[rVV10] IrGe2 (P6/mmm): calculated band gap = 0.00 eV
[PBEsol] InGaN2 (P3m1), at 6 GPa: volume = 12.9 Å³ per atom
[r²SCAN] Ca₂FInO₃ (P4/nmm): electron effective mass = 0.40 electron masses
[r²SCAN] NbN (Pm-3m): volume = 12.7 Å³ per atom; vs measured: NbN (Fm-3m): volume 10.47 Å³/atom (diffraction)